DFT results

Formula, Space group, Case, Method, Remark, Highest-frequency Γ mode without LO–TO splitting [cm⁻¹], measured
YZn2Ge, P4/mmm, "+2.4% biaxial strain in the (001) plane, other dimensions held", LDA, without LO-TO splitting, 218, -
Ga2Ag2Sc, I4/mmm, on the lattice of YAg2Ga2, r2SCAN, without LO-TO splitting, 261, -
Al4PAs3, P3m1, -, GFN1-xTB (tight binding), without LO-TO splitting, 413, -
h-BN, P63/mmc, -, r2SCAN+rVV10, without LO-TO splitting, 1362, "highest zone-centre phonon 1370 cm⁻¹ (hexagonal, Lorentz oscillator parameters from literature infrared data)"
In2Sr2O5, C2/m, -, r2SCAN, without LO-TO splitting, 577, -
RbY2CsS4, P-6m2, -, PBEsol, without LO-TO splitting, 305, -
CdCuAgSc, F-43m, on the lattice of ScAgCuIn, SevenNet-l3i5 (machine-learned potential), without LO-TO splitting, 171, -
GeSH2, Cm, -, optB86b-vdW, without LO-TO splitting, 4238, -
BaPbS2, Pm, on the lattice of BaSnS2, PET-OMAD-S (machine-learned potential), without LO-TO splitting, 251, -
HgMgTe2, P-4m2, -, B3LYP+SOC, without LO-TO splitting, 239, -
RhIr2, Immm, -, PET-OMAD-S (machine-learned potential), without LO-TO splitting, 193, -
SnZn2Hf2, Cmmm, -, HSE06, without LO-TO splitting, 249, -
Ni6VTiSc4, C2/m, -, r2SCAN, without LO-TO splitting, 282, -
hexagonal BaBr2, -, +3% uniaxial strain along [1-100], r2SCAN, without LO-TO splitting, 137, -
Hg5S4Te, I-4m2, on the lattice of Cd5S4Te, SevenNet-0 (machine-learned potential), without LO-TO splitting, 249, -
ScNa2O6Br, R-3, on the lattice of Na2ScO6I, PBEsol, without LO-TO splitting, 656, -
Cd3ZnS3Te, Pm, -1% biaxial strain in the (010) plane, Stillinger-Weber (force field), without LO-TO splitting, 432, -
hexagonal ZrO, P-62m, +1.6% uniaxial strain along [1-100], HSE06, without LO-TO splitting, 525, -
YSi2NbO8, I-4m2, -, PBEsol, without LO-TO splitting, 1049, -
MoTa2ZrSi2, Cm, -, MACE-MPA-0 (machine-learned potential), without LO-TO splitting, 309, -
Sn5GeSi4C2, Cm, -1% biaxial strain in the (001) plane, r2SCAN, without LO-TO splitting, 798, -
diamond-cubic Ge, Fd-3m, at 1 GPa, PBEsol, without LO-TO splitting, 291, "Ge (diamond, Fd-3m) at ambient pressure: highest zone-centre phonon 300.7 cm⁻¹ (single crystal, 298 K, Raman scattering)"
M-TaYO4, -, "+3% uniaxial strain along [100], other dimensions held", PBEsol, without LO-TO splitting, 787, "unstrained TaYO4 (C2/c): highest zone-centre phonon 825 cm⁻¹ (powder, Raman at room temperature)"
Al3In2P2Sb3, R3m, -, PBEsol, without LO-TO splitting, 423, -
Cu3Mo, Pmmn, on the lattice of MoNi3, r2SCAN, without LO-TO splitting, 311, -
BiAg2AsO6, C2, +2.4% uniaxial strain along [100], PBEsol, without LO-TO splitting, 606, -
HP-Bi2O3, P31c, -0.8% biaxial strain in the (10-10) plane, r2SCAN, without LO-TO splitting, 566, -
In6NP4As, P3m1, -, GFN1-xTB (tight binding), without LO-TO splitting, 406, -
La3O4I, P4/mmm, on the lattice of La3O4At, PBEsol, without LO-TO splitting, 504, -
Pt10TaHf, C2/m, -2% biaxial strain in the (001) plane, PBEsol, without LO-TO splitting, 196, -
AuH4WNS4, I-4, on the lattice of AgH4WNS4, r2SCAN+D3(BJ), without LO-TO splitting, 3375, -
Al3CuRu2, Cmmm, -, LDA, without LO-TO splitting, 406, -